First-principles data

orthorhombic TiMo (010) surface (space group Cmmm), 4.6 Å thick film | PET-OMat-S (machine-learned potential) | surface energy: 2.04 J/m²
SnGe (space group Pmma), In substituting for Sn, 6.25% In | PBEsol | density of states within about 0.4 eV of the Fermi level: 0.153 states/eV per atom
tetragonal copper(II) oxide (space group P4₂/mmc) | RPBE | density of states within about 0.2 eV of the Fermi level: 0.567 states/eV per atom | mean Fermi velocity: 2.904 10⁵ m/s
monoclinic arsenic selenide (space group C2/m) | MACE-MPA-0+D3(BJ) (machine-learned potential) | volume: 24.3 Å³ per atom [expt.: volume = 23.13 Å³/atom (diffraction)]
orthorhombic CdSn₅O₆ (space group Pmm2), S replacing O (site 1 of 4), 1 of 12 replaced | r2SCAN+rVV10 (remark: doubtful: it includes the strain energy of another functional's geometry) | substitution energy: 2.57 eV
cubic MoCo₂ (space group Fd3̄m), Pt replacing Co, 1 of 16 replaced | PBEsol (remark: doubtful) | net spin moment of the cell: 7.854 μB
orthorhombic PtAgCu₂ (110) surface (space group Pmm2), 4.4 Å thick film | PBEsol | surface energy: 1.47 J/m²
tetragonal ZrOSe (100) surface (space group P4/nmm), 9.1 Å thick film | PET-OMat-S (machine-learned potential) | surface energy: 0.82 J/m²
CoFe (space group Cmmm), (100) surface, 5.6 Å film | PBEsol | net magnetic moment: 2.29 μB per atom
tetragonal Sc₂GaBAl₄N₈ (space group I4̄m2) | PET-OMat-S (machine-learned potential) | volume: 11.1 Å³ per atom
orthorhombic PdSn₄ (110) surface (space group Ccce), 8.4 Å thick film | WC (remark: doubtful: it includes the strain energy of another functional's geometry) | surface energy: 0.71 J/m²
trigonal InGaSe₂ (space group P3̄m1), free-standing 2D crystal, 1L nanosheet | HSE06@PBE (remark: doubtful) | ionization potential: 6.49 eV
trigonal H₂CdO₂ (space group P3̄m1), neutral vacancy on the Cd sublattice, 30-site supercell | r2SCAN+D3(BJ) | net spin moment of the cell: 2 μB | largest spin moment on one atom: 0.262 μB
orthorhombic NbPS (001) surface (space group Immm), 6.0 Å thick film | LDA | work function: 5.42 eV
MgZnSi2O6 (space group R3), Li substituting for Mg, 1 in 4 | WC | calculated widest gap near the Fermi level: 4.768 eV | calculated gap between filled and empty levels: 0.000 eV
hexagonal Ga₂ScN₃ (space group P6₃mc), Cd replacing Ga (site 1 of 2), Cd doping level: 6.25% | PBE | lattice constant a: 3.329 Å | lattice constant c: 16.13 Å | mean distance from the doped site to its 4 nearest neighbours: 2.210 Å | change in volume per atom: 1.466 %
monoclinic SnPtS₂Se₂ (space group Pm) | HSE06@PBE | calculated smallest direct gap: 1.036 eV
rhombohedral ZrTaCN (space group R3m) | PBE | lattice constant a: 3.208 Å | lattice constant c: 15.83 Å
rhombohedral Ga₂AsSb (space group R3m), neutral Sb-on-Ga antisite (next to 4 As), 32-site supercell | LDA (remark: doubtful) | density of states within about 0.4 eV of the Fermi level: 0.119 states/eV per atom
cubic SnSi₇C₈ (space group F4̄3m), neutral H at an interstitial site, 32-atom cell, chemical potentials of the pure elements | PBE (remark: doubtful: it includes the strain energy of another functional's geometry) | formation energy: 2.84 eV
orthorhombic RuNiSnSi (100) surface (space group Pmn2₁), 5.5 Å thick film | r²SCAN | work function: 4.46 eV
tetragonal gold monoiodide (space group P4₂/ncm), free-standing 2D crystal, 2-layer | r2SCAN+rVV10 | electron affinity: 3.33 eV
Ge2Sn5Si (space group R3m) | GFN1-xTB (tight binding) (remark: doubtful: the cell and its end members may not have kept one structure) | energy of mixing from GeSi3 and GeSn3 in the R3m structure: 46.00 meV/atom
trigonal Ag₃Zn₇ (space group P3m1) | revPBE | density of states within about 0.4 eV of the Fermi level: 0.247 states/eV per atom